HSE06 run on α-Ti3C2Si, under 1.5 GPa pressure finished: volume = 11.7 Å³ per atom [experiment: Ti3C2Si (P63/mmc) at ambient pressure: volume = 11.96 Å³/atom (diffraction)]
PBEsol run on tetragonal ordered Tl2Se2.5Te0.5 (I4/m), under 0.5 GPa pressure finished: volume = 26.5 Å³ per atom
LDA run on CuZrP2 (P4/nmm), at 1.5 GPa finished: volume = 14.2 Å³ per atom
LDA run on cubic LuIn3 (Pm-3m) finished: density of states within about 0.4 eV of the Fermi level = 0.418 states/eV per atom, shear modulus (Hill average) = 33.26 GPa, Young's modulus (Hill average) = 86.18 GPa, elastic constant C11 = 110.8 GPa, elastic constant C12 = 49.98 GPa, elastic constant C44 = 35.30 GPa